DFT results

Crystal; Symmetry; Case; Method; Remark; Result; experiment
Ga₂MnWO₈; Cmmm; Hg_Ga, site fraction 1/8; r²SCAN; -; "lattice constant a 6.348 Å; lattice constant b 6.735 Å; lattice constant c 5.877 Å; mean distance from the doped site to its 6 nearest neighbours 2.165 Å; change in volume per atom 2.844 %"; -
YAgAl₄Ge₂; R3̄m; Pb_Ag, site fraction 1/4; r²SCAN; -; "lattice constant a 4.289 Å; lattice constant c 30.69 Å; mean distance from the doped site to its 8 nearest neighbours 2.811 Å; change in volume per atom 2.709 %"; -
Fe₃PtNi₁₂; Pmmm; -; GGA-PBEsol; -; "lattice constant a 3.496 Å; lattice constant b 4.990 Å; lattice constant c 9.996 Å"; -
NiBF5; C2/c; Cl substituting for F (site 1 of 3), 1 in 20; r²SCAN; not the ground state; "lattice constant a 7.427 Å; lattice constant b 7.234 Å; lattice constant c 7.370 Å; mean distance from the doped site to its 2 nearest neighbours 2.223 Å; change in volume per atom 5.679 %"; -
NpH3; P-3m1; -; GGA-PBEsol; -; "lattice constant a 3.612 Å; lattice constant c 6.497 Å"; -
Sc₆PtSe₂; P6̄2m; -; GGA-PBEsol; -; "lattice constant a 7.456 Å; lattice constant c 3.648 Å; density 5.888 g/cm³; mean distance to the nearest neighbour 2.774 Å; mean distance from Se to its 9 nearest neighbours 2.879 Å"; -
monoclinic MgWO₄; -; -; GGA-PBEsol; -; "lattice constant a 4.689 Å; lattice constant b 5.682 Å; lattice constant c 4.933 Å; density 6.877 g/cm³; mean distance to the nearest neighbour 1.882 Å; β of the conventional cell 90.59 °"; a = 4.689, b = 5.675, c = 4.928 Å (wolframite, powder x-ray diffraction, on the paper's own axes), density = 6.89 g/cm³
CrB-type YSi; Cmcm; Lu substituting for Y, 1 in 16; r²SCAN; -; "lattice constant a 4.274 Å; lattice constant b 10.55 Å; lattice constant c 3.833 Å; mean distance from the doped site to its 7 nearest neighbours 2.984 Å; change in volume per atom -0.546 %"; -
Mn2CoGe; P4/mmm; In substituting for Ge, 1 in 8; GGA-PBEsol; -; "lattice constant a 3.599 Å; lattice constant c 3.632 Å; mean distance from the doped site to its 12 nearest neighbours 2.629 Å; change in volume per atom 1.818 %"; -
La₃SnO₂; I4/mmm; P_O, site fraction 1/10; r²SCAN; -; "lattice constant a 4.881 Å; lattice constant c 12.48 Å; mean distance from the doped site to its 5 nearest neighbours 2.721 Å; change in volume per atom 4.333 %"; -
stannite-type Cu₂ZnGeS₄; -; -; r²SCAN; -; "lattice constant a 5.283 Å; lattice constant c 10.62 Å"; a = 5.342, c = 10.513 Å (stannite, 300 K)
YV2Al4; I4/mmm; -; r²SCAN; -; "lattice constant a 6.718 Å; lattice constant c 5.180 Å"; -
CaAu₂; Imma; -; r²SCAN; -; "lattice constant a 4.622 Å; lattice constant b 7.076 Å; lattice constant c 8.203 Å"; a = 4.6, b = 7.085, c = 8.055 Å (diffraction, on the paper's own axes)
PdNiCu2; R-3m; -; GGA-PBEsol; -; "lattice constant a 2.595 Å; lattice constant c 24.75 Å; density 10.09 g/cm³; mean distance to the nearest neighbour 2.499 Å; shortest distance between two atoms 2.467 Å"; -
B24C5As; Cm; far pair; r²SCAN; -; "lattice constant a 10.67 Å; lattice constant b 11.32 Å; lattice constant c 8.854 Å; shortest distance between the two As atoms 5.336 Å"; -
ScAuOSe; P2₁; -; r²SCAN; -; "lattice constant a 5.472 Å; lattice constant b 5.463 Å; lattice constant c 10.61 Å"; -
AlB2-type ScB2; P6/mmm; Ga substituting for Sc, 25% Ga; r²SCAN; -; "lattice constant a 3.094 Å; lattice constant c 3.559 Å; mean distance from the doped site to its 12 nearest neighbours 2.532 Å; change in volume per atom -2.144 %"; -
Sc2Ga2AlN5; C2/m; -; HSE; -; "lattice constant a 10.02 Å; lattice constant b 3.028 Å; lattice constant c 7.430 Å"; -
K₃PtH₅; P4/mbm; Au_Pt, site fraction 1/4; r²SCAN; -; "lattice constant a 7.488 Å; lattice constant c 5.670 Å; mean distance from the doped site to its 4 nearest neighbours 1.625 Å; change in volume per atom 2.912 %"; -
CuGa3Al2O8; Imm2; S substituting for O (next to 2 Al and 2 Ga), 1 in 16; r²SCAN; -; "lattice constant a 5.898 Å; lattice constant b 5.877 Å; lattice constant c 8.319 Å; mean distance from the doped site to its 4 nearest neighbours 2.294 Å; change in volume per atom 4.845 %"; -
CoPt₃Cu₃Ni; C2; -; r²SCAN; -; "lattice constant a 5.232 Å; lattice constant b 15.09 Å; lattice constant c 3.668 Å; density 14.36 g/cm³; mean distance to the nearest neighbour 2.579 Å; mean distance from Ni to its 12 nearest neighbours 2.597 Å"; -
TiCo2Ni3Al4; P4mm; Zn substituting for Al (site 2 of 4), 5% Zn; r²SCAN; -; "lattice constant a 2.835 Å; lattice constant c 14.79 Å; mean distance from the doped site to its 8 nearest neighbours 2.467 Å; change in volume per atom 0.329 %"; -
HfTi4Mo3Si8; Pmm2; As substituting for Si (site 2 of 4), 1 in 16; r²SCAN; -; "lattice constant a 3.193 Å; lattice constant b 7.876 Å; lattice constant c 9.646 Å; mean distance from the doped site to its 12 nearest neighbours 2.849 Å; change in volume per atom 0.981 %"; -
MgPt₈; I4/mmm; -; r²SCAN; -; "lattice constant a 8.344 Å; lattice constant c 3.934 Å"; -